Calculated properties

Formula & Space group & System & Functional & Volume [Å³ per atom] & experiment \\
\hline
CN$_{6}$O & No. 62 & at a pressure of 2 GPa & rVV10 & 11.8 & CN6O (Pnma) at ambient pressure: volume 13.58 Å³/atom (150 K, diffraction) \\
Ca$_{4}$SbTe$_{2}$Cl & No. 139 & - & GGA-PBEsol & 30.0 & - \\
BeSe & P42/mnm & - & GGA-PBEsol & 17.7 & - \\
Ta$_{2}$Ru & No. 69 & - & OFR2 & 16.3 & - \\